According to r2SCAN+rVV10, LiO6RhSi2 (#15) has a formation energy of -2.41 eV per atom.
According to GGA-PBE, Sc3Ti2Sn3 (P63/mcm) has a formation energy of -0.57 eV per atom.
According to r²SCAN, H6Na2Pd (#225) has a formation energy of -0.24 eV per atom.
According to r²SCAN, B3ScTa (#63) (ISPIN = 1) has a formation energy of -0.89 eV per atom.
According to r2SCAN+rVV10, Br7Nb3S (#156) has a formation energy of -1.20 eV per atom.
At the GGA-PBE level, EuIr3Si2 (#74) shows a formation energy of -0.85 eV per atom.
At the r2SCAN+rVV10 level, GdNiPtZn3 (#160) shows a formation energy of -0.55 eV per atom.
At the r²SCAN level, P3SbSn2Zn2 (#160) shows a formation energy of -0.15 eV per atom.
According to r2SCAN+U, Ni5O12W2 (#148) has a formation energy of -1.55 eV per atom.
At the r²SCAN level, Co2TiSi (Fm-3m) (no spin) shows a formation energy of -0.52 eV per atom. In experiments on Co2TiSi (Fm-3m), the formation enthalpy is -245.6 kJ/mol (powder, 298 K, high-temperature direct synthesis calorimetry).
At the r2SCAN+rVV10 level, MnO(OH)·2H2O (#4) shows a formation energy of -1.31 eV per atom.
At the r2SCAN+U level, F6FeLiNa2 (#225) shows a formation energy of -2.88 eV per atom.